Computed values

W2TiGeSi5 (space group I4mm), +1% biaxial strain in the (001) plane / PBE / calculated VBM–CBM gap: 0.0 eV
W3Mo4 (space group R3m), -0.75% uniaxial strain along [0001] / PBE / calculated VBM–CBM gap: 0.0 eV
orthorhombic tin sesquioxide (space group Cmcm), keeping the Pb₂O₃ lattice / HSE06@PBE / calculated VBM–CBM gap: 1.9 eV
Zn4SeO7 (space group F-43m), on the lattice of Zn4TeO7 / r2SCAN+rVV10 / calculated VBM–CBM gap: 0.0 eV
GeS, sheet / HSEsol / calculated VBM–CBM gap: 2.3 eV
cubic SrBaDySbO₆ (space group F4̄3m) / r2SCAN+D3(BJ) / calculated VBM–CBM gap: 0.0 eV
BaFe2HfO6 (space group R3) / SCAN / calculated VBM–CBM gap: 1.6 eV
AuAgTe4 (space group P2/c), +1.5% uniaxial strain along [010] / AM05 / calculated VBM–CBM gap: 0.0 eV; vs measured: unstrained AuAgTe4 (P2/c): band gap 0 eV (metallic, no gap)
tetragonal ordered Sc₀.₆In₀.₄N (space group I4/mmm) / TPSS / calculated VBM–CBM gap: 0.5 eV
CrNbN2 (space group P4/mmm) / HSE06 / calculated VBM–CBM gap: 0.0 eV
3C-silicon carbide (space group F4̄3m), (001) biaxial strain, ε∥ = +1%, ε⊥ = 0 / SCAN / calculated VBM–CBM gap: 1.6 eV; vs measured: unstrained SiC (F-43m): band gap 2.3 eV
rhombohedral Bi₃InS₃Se₃ (space group R3m) / r2SCAN+D4 / calculated VBM–CBM gap: 0.7 eV
tetragonal ordered Zr₀.₅Hf₀.₅O₂ (space group P4̄m2), keeping the ZrTiO₄ lattice / GW (G₀W₀@PBE) / calculated VBM–CBM gap: 6.0 eV
orthorhombic AuAg₉In₂ (space group Cmmm), -1.2% isotropic strain within the (001) plane / PBE / calculated VBM–CBM gap: 0.0 eV
CdHgBr2I2 (space group P-4m2), +1% uniaxial strain along [110] / B3LYP / calculated VBM–CBM gap: 2.4 eV
rhombohedral InCu₃O₂ (space group R3̄m) / PBE / calculated VBM–CBM gap: 0.0 eV
tetragonal sodium yttrium oxide (space group I4₁/amd), keeping the NaLuO₂ lattice / rSCAN / calculated VBM–CBM gap: 5.0 eV
trigonal InGaSSe (space group P3m1), -3% isotropic strain within the (0001) plane / HSE06@PBE / calculated VBM–CBM gap: 2.0 eV
orthorhombic AuInF₄ (space group Cmmm) / B3LYP / calculated VBM–CBM gap: 1.8 eV
Mg2TiSiO6 (space group R3), at 9 GPa / GW (G₀W₀@PBE) / calculated VBM–CBM gap: 5.9 eV
cubic gallium arsenide / PBE0 / calculated VBM–CBM gap: 1.8 eV; vs measured: band gap 1.42 eV (zincblende, 300 K, spectroscopic ellipsometry)
PbBPF10 (space group P-62m), on the lattice of BaBPF10 / PBE0@PBE / calculated VBM–CBM gap: 8.4 eV
orthorhombic ordered Sn₀.₇₅Si₀.₂₅O₂ (space group Cmmm), (100) biaxial strain, ε∥ = +3%, ε⊥ = 0 / PBE0@PBE / calculated VBM–CBM gap: 2.9 eV
trigonal ordered Ge₀.₂₅Si₀.₇₅O₂ (space group P3), +1.6% uniaxial strain parallel to [0001] / HSE06+D3(BJ) / calculated VBM–CBM gap: 6.6 eV
monoclinic Ag₂PdP₂O₇ (space group C2/c), (010) biaxial strain, ε∥ = +2%, ε⊥ = 0 / HSE06@PBE / calculated VBM–CBM gap: 3.0 eV
cubic CsSnBr3 (space group Pm-3m), +1.2% biaxial strain in the (111) plane / GW (G₀W₀@PBE) / calculated VBM–CBM gap: 0.8 eV
wurtzite InN (space group P63mc), +1.2% biaxial strain in the (0001) plane / PBE / calculated VBM–CBM gap: 0.0 eV; vs measured: unstrained InN (wurtzite, P63mc): band gap 0.7 eV (298 K, approximate)
monoclinic antimony selenide (space group C2/m) / r2SCAN / calculated VBM–CBM gap: 0.4 eV; vs measured: Sb2Se3 (phase not stated): band gap 1.2 eV (direct, approximate)
Zr2TiSe6, sheet / HSE06 (remark: doubtful: the step to a band edge, which was taken from another method's bands, may not hold here) / calculated VBM–CBM gap: 0.5 eV
orthorhombic AlGa₂N₃ (space group Imm2), (001) biaxial strain, ε∥ = +1.5%, ε⊥ = 0 / PBE0@PBE / calculated VBM–CBM gap: 4.2 eV; vs measured: AlGa2N3 (alloy, P63mc): band gap 4.09 eV (film, photoluminescence peak)
hexagonal Sc₂AgTiN₄ (space group P6̄m2), -1% isotropic strain within the (0001) plane / PBE / calculated VBM–CBM gap: 0.0 eV
rhombohedral magnesium fluoride (space group R3̄m) / PBE+D3 / calculated VBM–CBM gap: 6.7 eV; vs measured: MgF2 (P42/mnm): band gap 12.2 eV